First-principles data

BaAg$_2$Si$_2$ [I4/mmm] by optB88-vdW → volume 22 Å³/atom
In [I4/mmm], +2% uniaxial strain along [001] by r2SCAN+SOC → volume 26 Å³/atom; vs experiment: unstrained In (I4/mmm): volume 26.14 Å³/atom (diffraction)
cotunnite-type calcium chloride by GGA-PBEsol → volume 22 Å³/atom; vs experiment: CaCl2 (Pnnm): volume 28.09 Å³/atom (diffraction)
ZrPbTeSe$_6$ [Cm] by r²SCAN → volume 29 Å³/atom
B1 barium telluride, (110) plane strained biaxially by +3% by rev-vdW-DF2 → volume 44 Å³/atom; vs experiment: unstrained BaTe (Fm-3m): volume 42.62 Å³/atom (diffraction)
SrMgZn$_2$Al$_2$ [P$\bar{3}$m1] by WC → volume 21 Å³/atom
AlB2N3 [P3m1] by PET-OMAD-S (machine-learned potential) → volume 7 Å³/atom
InAlSb$_2$ [P3m1] by GGA-PBEsol → volume 32 Å³/atom